stannite-type Cu2MnSnSe4: calculated and measured properties

### Density
| source | value | notes |
|---|---|---|
| experiment | 5.43 g/cm³ | tetragonal, X-ray density |
| PBE | 5.279 g/cm³ | calculated |
| PBEsol | 5.586 g/cm³ | calculated |
| r²SCAN+rVV10 | 5.48 g/cm³ | calculated |
| HSE06 | 5.27 g/cm³ | calculated |
| r2SCAN | 5.4 g/cm³ | calculated |

### Lattice constant a
| source | value | notes |
|---|---|---|
| experiment | 5.764 Å | tetragonal |
| experiment | 5.744 Å | tetragonal |
| experiment | 5.766 Å | - |
| PBEsol | 5.699 Å | calculated |
| r2SCAN | 5.764 Å | calculated |
| PBE | 5.805 Å | calculated |

### Lattice constant c
| source | value | notes |
|---|---|---|
| experiment | 11.365 Å | tetragonal |
| experiment | 11.423 Å | stannite, 300 K |
| r2SCAN | 11.4 Å | calculated |
| PBEsol | 11.29 Å | calculated |
| PBE | 11.51 Å | calculated |